Computed values

When Ba2SrPbHf4O12 (I4/mmm, #139) is calculated with HSE06@PBE, the calculated direct band gap is 5.537 eV.
We ran HSE06@PBE on WMoTe4 (P-3m1) (-1% uniaxial strain along [0001]) and found that its calculated direct band gap is 1.435 eV.
Measurements on SiC (3C, F-43m) find a smallest direct gap of 6.0 eV (298 K). We ran vdW-DF-C09 on 4H-silicon carbide and found that its calculated direct band gap is 3.284 eV.
When RbYTiO4 (I4mm, #107) is calculated with GW (G0W0 from PBE), the calculated direct band gap is 4.684 eV.
When ZrSnO4 (Cmmm) (-1% biaxial strain in the (010) plane) is calculated with GW (G0W0 from LDA), the calculated direct band gap is 4.104 eV.
When La2Lu2N3F3 (Pm, #6) (-2% equibiaxial strain in (001)) is calculated with HSEsol, the calculated direct band gap is 3.012 eV.
When HfSi2N4 (I-42d) is calculated with r²SCAN0, the calculated direct band gap is 5.526 eV.
When Zr3Si3N8 (R3, #146) is calculated with DFT-LDA, the calculated direct band gap is 2.347 eV.
Measurements on In0.5Ga0.5N (alloy, wurtzite, P63mc) find a band gap of 1.75 eV (film, 295 K, optical absorption). We ran GW (G0W0 from PBE) on InGaN2 (P3m1, #156) and found that its calculated direct band gap is 1.103 eV.
When LaBiAl2O6 (I-42m, #121) (pressure: 1.5 GPa) is calculated with DFT (PBE), the calculated direct band gap is 2.612 eV.
When Ba2ZrTiO6 (P4/mmm) (-2.4% biaxial strain in the (110) plane) is calculated with WC, the calculated direct band gap is 2.339 eV.
When B6N5P (R32) is calculated with GFN1-xTB (tight binding), the calculated direct band gap is 1.802 eV.
When Zn2AsI (R3m) (-1% biaxial strain in the (0001) plane) is calculated with HSE06@PBE, the calculated direct band gap is 1.251 eV.
In the lab, La2O3 (C-form, Ia-3) shows an optical gap of 5.6 eV (film, onset of strong absorption, UV absorption edge). When A-type lanthanum oxide (+0.75% equibiaxial strain in (10-10)) is calculated with r²SCAN+D4, the calculated direct band gap is 4.364 eV.
When PbFe2TiO6 (R3, #146) (+1% equibiaxial strain in (0001)) is calculated with DFT (PBEsol), the calculated direct band gap is 0.809 eV.
When Na4Mg2SeS3 (Fmm2, #42) (uniaxially strained by +4.5% along [010], zero transverse strain) is calculated with DFT-LDA, the calculated direct band gap is 2.219 eV.
We ran B3LYP on Ba2ZrPbO6 (Fm-3m, #225) (pressure: 5 GPa) and found that its calculated direct band gap is 4.321 eV.
In the lab, ZnS (cubic, F-43m) shows a band gap of 3.68 eV (298 K). We ran PBE+D3(BJ) on zinc sulfide (ZnS) (P6_3/mmc, #194) (starting from the NiAs-type structure) and found that its calculated direct band gap is 1.790 eV.
We ran DFT (PBE) on KBiHf2O6 (Amm2, #38) (pressure: 8 GPa) and found that its calculated direct band gap is 4.026 eV.
We ran DFT (PBEsol) on K2NiF4-type Sr2ZrO4 (uniaxially strained by +1% along [110], zero transverse strain) and found that its calculated direct band gap is 3.242 eV.
When CdZnTe2 (P3m1, #156) is calculated with GLLB-SC, the calculated direct band gap is 1.425 eV.
In experiments on unstrained BeSe (zincblende, F-43m), the smallest direct gap is 5.5 eV (direct gap at zone centre). When B3 beryllium selenide (+1.5% shear deformation between [110] and [001]) is calculated with GW (G0W0 from PBE), the calculated direct band gap is 5.720 eV.
In experiments on unstrained SnSe2 (CdI2 type (C6), P-3m1), the smallest direct gap is 1.62 eV (direct transition, optical absorption). When 1T-SnSe2 (P-3m1) (+3.6% shear strain between [1-100] and [0001]) is calculated with GW (G0W0 from PBE), the calculated direct band gap is 1.703 eV.
We ran B3LYP on lanthanum yttrium oxide (LaYO3) (P3m1, #156) (-2.4% equibiaxial strain in (11-20)) and found that its calculated direct band gap is 6.264 eV.
When Mg3Zn5SSe7 (Pm) (+1.5% biaxial strain in the (010) plane) is calculated with DFT (PBE), the calculated direct band gap is 1.437 eV.
We ran r²SCAN+D3(BJ) on YSc2InN4 (I-4m2) (-0.75% biaxial strain in the (001) plane) and found that its calculated direct band gap is 1.146 eV.
When YLuSi2O7 (C2, #5) is calculated with DFT (r2SCAN), the calculated direct band gap is 5.398 eV.
We ran DFT (PBEsol) on InGa2AlSb4 (Cm, #8) (pressure: 4.5 GPa) and found that its calculated direct band gap is 0.198 eV.
When tetragonal PbTiO3 (P4mm) (-3.6% biaxial strain in the (001) plane) is calculated with hybrid DFT (HSE06), the calculated direct band gap is 3.755 eV.
When Ge3Si5 (Pm, #6) ([100] axis strained uniaxially by -0.8%) is calculated with HSEsol, the calculated direct band gap is 0.717 eV.
We ran HSE06@PBE on PbSrZr2O6 (Cm, #8) and found that its calculated direct band gap is 5.277 eV.
We ran r²SCAN0 on CaLa2TiO6 (R-3, #148) and found that its calculated direct band gap is 5.967 eV.